DFT results

formula & space group & system & theory & remark & result & expt. \\
\hline
Na₂SiO₃ & Cmc2₁, orthorhombic & Zn substitutional on Na, 25% Zn-doped & PBEsol & - & lattice parameter along the a axis 10.32 Å; b-axis lattice constant 6.175 Å; c lattice constant 4.913 Å; mean dopant–neighbour distance over the 5 closest atoms 2.404 Å; relative change in volume per atom 0.647 % & - \\
CuSnO₂ & P4mm, tetragonal & atomically thin sheet, 2L & LDA & doubtful & work function φ 5.50 eV & - \\
ordered Ta₀.₅Nb₀.₅C (10-10) surface & R-3m, rhombohedral & slab thickness = 4.6 Å & PBE & - & average nearest-neighbour interatomic distance 2.058 Å; slab thickness d between the centres of the outermost atoms 3.439 Å; shortest nearest-neighbor distance 2.015 Å & - \\
CrNbO₄ & I-4m2, tetragonal & - & PBEsol & - & density of states N(E) averaged over approximately E_F ± 0.4 eV 0.189 states/eV per atom; spin polarization near the Fermi level 80.07 %; maximum site-projected spin moment 2.712 μ_B & - \\
CdZnW₂O₈ & P2, monoclinic & neutral Li interstitial, supercell size: 24 atoms, reference: pure elements & PBE & - & ΔE_f -0.72 eV & - \\
YScInN₃ (110) surface & I4mm, tetragonal & slab thickness = 4.7 Å & PBE & - & surface energy 0.83 J/m2 & - \\
CuAu₃ & Pm-3m, cubic & - & MACE-MPA-0 (machine-learned potential) & - & atomic volume 16.7 Å³ per atom & volume = 15.76 Å³/atom (diffraction) \\
orthorhombic NaTaO₃ & Pnma, orthorhombic & - & r2SCAN & - & atomic volume 11.7 Å³ per atom & volume = 11.74 Å³/atom (diffraction) \\